Within LDA, tetragonal Ge2Si (space group No. 139) is found to have a density of 5.665 g/cc, an average nearest-neighbor distance ⟨d_NN⟩ of 2.704 Å, a unit-cell edge length a of 3.209 Å, a c-axis lattice parameter of 9.868 Å and a closest interatomic contact involving silicon of 2.704 Å.
Within PBEsol, orthorhombic ordered Hf0.25Zr0.75O2 (space group No. 65) is found to have a density of 6.355 g/cc, an average nearest-neighbor distance ⟨d_NN⟩ of 2.085 Å, a unit-cell edge length a of 6.845 Å, a cell length b of 6.852 Å, a c-axis lattice parameter of 6.464 Å and an avg. NN distance at the Zr site (6 neighbors) of 2.098 Å.
Within PBEsol, Ga3AlN3As (space group R3m) is found to have a density of 5.459 g/cc, an average nearest-neighbor distance ⟨d_NN⟩ of 2.006 Å, a unit-cell edge length a of 3.291 Å, a c-axis lattice parameter of 34.36 Å and an avg. NN distance at the N site (4 neighbors) of 1.979 Å.
Within r²SCAN, cubic Au3Sn intermetallic (space group No. 225) is found to have a density of 15.25 g/cc, an average nearest-neighbor distance ⟨d_NN⟩ of 2.928 Å, a unit-cell edge length a of 6.761 Å and an avg. NN distance at the Sn site (8 neighbors) of 2.928 Å.
Within r²SCAN, trigonal Al3P2As (space group No. 164) is found to have a density of 3.601 g/cc, an average nearest-neighbor distance ⟨d_NN⟩ of 2.532 Å, a unit-cell edge length a of 3.598 Å, a c-axis lattice parameter of 8.960 Å and an avg. NN distance at the Al site (6 neighbors) of 2.559 Å.
cubic LiCdAuSn intermetallic (space group No. 216) was studied in PBEsol, where its density equals 9.625 g/cc, its average nearest-neighbor distance ⟨d_NN⟩ equals 2.899 Å, its unit-cell edge length a equals 6.696 Å and its avg. NN distance at the Au site (8 neighbors) equals 2.899 Å.
rhombohedral ordered Nb0.5Ta0.5C (space group No. 160) was studied in PBE, where its density equals 8.764 g/cc, its average nearest-neighbor distance ⟨d_NN⟩ equals 2.090 Å, its unit-cell edge length a equals 3.417 Å, its c-axis lattice parameter equals 16.75 Å and its avg. NN distance at the Nb site (4 neighbors) equals 2.093 Å.
orthorhombic Pd (space group No. 63) was studied in r²SCAN, where its density equals 11.26 g/cc, its average nearest-neighbor distance ⟨d_NN⟩ equals 2.662 Å, its unit-cell edge length a equals 2.662 Å, its cell length b equals 8.759 Å, its c-axis lattice parameter equals 2.691 Å and its closest interatomic contact involving palladium equals 2.662 Å. In experiments on Pd (Fm-3m), the density is 12.02 g/cm³ (at STP).
hexagonal Cu6CTe (space group No. 187) was studied in PBE, where its density equals 7.415 g/cc, its average nearest-neighbor distance ⟨d_NN⟩ equals 2.209 Å, its unit-cell edge length a equals 4.190 Å, its c-axis lattice parameter equals 7.671 Å and its mean first-shell distance ⟨R⟩ for the Cu site equals 2.554 Å.
Within LDA, orthorhombic PtHgPb intermetallic (space group No. 74) is found to have a density of 15.66 g/cc, an average nearest-neighbor distance ⟨d_NN⟩ of 2.799 Å, a unit-cell edge length a of 5.585 Å, a cell length b of 6.458 Å, a c-axis lattice parameter of 7.088 Å and an avg. NN distance at the Hg site (12 neighbors) of 3.108 Å.
calcite-type GaBO3 was studied in PBE, where its density equals 4.775 g/cc, its average nearest-neighbor distance ⟨d_NN⟩ equals 1.514 Å, its unit-cell edge length a equals 4.632 Å, its c-axis lattice parameter equals 14.43 Å and its avg. NN distance at the Ga site (6 neighbors) equals 2.024 Å. Measurements on it find a = 4.566, c = 14.176 Å (single crystal, 100 K, single-crystal X-ray diffraction).
Within PBEsol, BaAlAsO3F2 (space group P-62c) is found to have a density of 4.805 g/cc, an average nearest-neighbor distance ⟨d_NN⟩ of 1.969 Å, a unit-cell edge length a of 5.577 Å, a c-axis lattice parameter of 8.345 Å and an avg. NN distance at the As site (3 neighbors) of 1.990 Å.
tetragonal CaSeO4 (space group No. 88) was studied in PBEsol, where its density equals 4.127 g/cc, its average nearest-neighbor distance ⟨d_NN⟩ equals 1.787 Å, its unit-cell edge length a equals 5.043 Å, its c-axis lattice parameter equals 11.59 Å and its avg. NN distance at the Se site (4 neighbors) equals 1.660 Å. In the lab, it shows a density of 3.93 g/cm³ (tetragonal) and a = 5.048, c = 11.664 Å (synchrotron X-ray powder diffraction).
Within PBEsol, Ti2VCN2 (space group C2) (Imm2 order) is found to have a density of 5.629 g/cc and an average nearest-neighbor distance ⟨d_NN⟩ of 2.069 Å.
rhombohedral ordered AgGa0.25Al1.75 (space group No. 160) was studied in PBEsol, where its density equals 5.222 g/cc, its average nearest-neighbor distance ⟨d_NN⟩ equals 2.610 Å, its unit-cell edge length a equals 4.266 Å, its c-axis lattice parameter equals 41.78 Å and its avg. NN distance at the Ag site (8 neighbors) equals 2.612 Å.
Within PBEsol, rock-salt HgTe (space group Fm-3m) is found to have a density of 10.04 g/cc, an average nearest-neighbor distance ⟨d_NN⟩ of 3.005 Å, a unit-cell edge length a of 6.010 Å and a closest interatomic contact involving mercury of 3.005 Å. As measured, HgTe (zincblende, F-43m) has a density of 8.07 g/cm³.